We ran DFT (r2SCAN) on YScN2 (space group Cmmm) and found that its V/N is 13 Å³ per atom. In experiments on YScO3 (amorphous), the band gap is 6.0 eV (film). We ran hybrid DFT (HSE06) on YScO3 (space group P63/mmc) and found that its calculated electronic band gap is 4.9 eV. When MgZn3S2Se2 (space group Cmm2) is calculated with GLLB-SC, the calculated minimum direct energy gap is 3.217 eV. We ran DFT-LDA on ordered Sn0.25Si0.25Ge0.5 (space group Pmm2) and found that its V/N is 24 Å³ per atom. When ScNi4Zn (space group F-43m) is calculated with SCAN, the DOS near EF (about ±0.2 eV) is 0.576 states/eV per atom. When GaAl5N5Sb (space group R3) is calculated with DFT (r2SCAN), the harmonic average of the effective mass of holes over crystal directions is 0.851 m0, the G_Hill is 80.23 GPa, the VRH-averaged elastic modulus E is 203.7 GPa, the second-order elastic constant C11 is 269.7 GPa and the second-order elastic constant C12 is 104.9 GPa. When HfSn2S6 (space group R-3) (pressurized to 2 GPa) is calculated with r2SCAN+D3(BJ), the wavenumber of the lowest-lying optical phonon at the Brillouin zone centre (negative if imaginary) is 36.07 cm^-1. When SrCu (space group R-3m) is calculated with DFT (r2SCAN), the ρλ figure of merit for c-axis transport is 19.25 10⁻¹⁶ Ω m². We ran GW (G0W0@r2SCAN) on Ba2Ca2SiGeSe8 (space group Pm) and found that its calculated minimum direct energy gap is 3.369 eV. When In3PTe2 (space group I4/mmm) is calculated with DFT (r2SCAN) (remark: doubtful: it relaxed to a cell whose proportions differ from the given one's by over 8%; without LO-TO splitting), the highest phonon wavenumber at q = 0 (without LO–TO splitting) is 294 cm^-1. When ReAg8 (space group I4/mmm) (cell parameters taken from RePt8) is calculated with AM05, the net spin moment is 0.2 μB per atom. We ran DFT (r2SCAN) on Ga7P2Sb5 (space group R3m) and found that its V/N is 26 Å³ per atom. When CsAuMnTe2 (space group Cmme) (cell parameters taken from CsAuHgTe2) is calculated with r2SCANh, the net spin moment is 1.0 μB per atom. We ran DFT (r2SCAN) on In3Ga4P7 (space group R3m) and found that its me* is 0.11 m0. When PdAuAgIn (space group I-4m2) (-1.2% (100) biaxial strain) is calculated with DFT (r2SCAN), the V/N is 17 Å³ per atom. We ran DFT (r2SCAN) on Nb3Au (space group Pm-3n) (+1% biaxial strain in the (110) plane) and found that its wavenumber of the lowest-lying optical phonon at the Brillouin zone centre (negative if imaginary) is 74.77 cm^-1. We ran DFT (PBEsol) on In2O (space group P63mc) (cell parameters taken from Sc2O) (remark: without LO-TO splitting) and found that its highest phonon wavenumber at q = 0 (without LO–TO splitting) is 232 cm^-1. We ran MACE-MPA-0 (machine-learned potential) on MgCdZn2O4 (space group I-4m2) and found that its B0 is 148 GPa. When CsBe2Cl5 (space group C2) is calculated with hybrid DFT (HSE06), the calculated electronic band gap is 7.3 eV. We ran DFT-LDA on ZnSnP2 (space group P-4m2) and found that its V/N is 22 Å³ per atom. When MgZn5S3Se3 (space group P3m1) is calculated with DFT (r2SCAN), the harmonic average of the effective mass of holes over crystal directions is 0.418 m0. We ran hybrid DFT (HSE06) on HfMgAl2 (space group P4/mmm) (remark: without LO-TO splitting) and found that its highest phonon wavenumber at q = 0 (without LO–TO splitting) is 318 cm^-1. When NaBe4As3 (space group R-3m) is calculated with optB86b-vdW, the calculated minimum direct energy gap is 1.546 eV. We ran DFT (r2SCAN) on MgYAu4 (space group F-43m) and found that its mass density is 12.51 g cm⁻³, its mean nearest-neighbour distance is 2.918 angstrom, its unit-cell parameter a is 7.821 angstrom and its average nearest-neighbor distance at the 6-coordinate Au site is 2.765 angstrom. Experimentally, Sc2Se3 (Fddd) has a band gap of 2.13 eV. When Sc2Se3 (space group R-3) is calculated with hybrid DFT (HSE06), the calculated minimum direct energy gap is 2.088 eV. In the lab, In0.2Al0.8N (alloy, P63mc) shows a band gap of 4.24 eV (film, along c, 300 K, spectroscopic ellipsometry). We ran hybrid DFT (HSE06) on ordered In0.2Al0.8N (space group R-3m) and found that its calculated electronic band gap is 4.3 eV. When BaSrZn2SiAl (space group P3m1) is calculated with r2SCAN+SOC, the formation enthalpy is -0.3 eV atom⁻¹. We ran hybrid DFT (HSE06) on CdInAlTe4 (space group I-4) and found that its calculated minimum direct energy gap is 1.956 eV and its harmonic average of the effective mass of holes over crystal directions is 0.305 m0. We ran DFT (PBEsol) on V4GaSnC2 (space group P-6m2) and found that its DOS near EF (about ±0.2 eV) is 0.619 states/eV per atom. When 2H-Au (uniaxially strained by +0.5% along [11-20]) is calculated with HSE12s (remark: doubtful: the k-mesh, or the interpolation on it, may be too coarse), the ΔE vs. the undeformed cell is 0.028 meV per atom and the uniaxial normal stress (compression negative) is -0.074 GPa. Measurements on TiNi (phase not stated) find a formation enthalpy of -66.53 kJ/mol (298 K). We ran PET-OMat-S (machine-learned potential) on TiNi (space group Pnma) and found that its formation enthalpy is -0.4 eV atom⁻¹. We ran DFT (PBEsol) on GaY4N5 (space group Imm2) and found that its me* is 0.32 m0.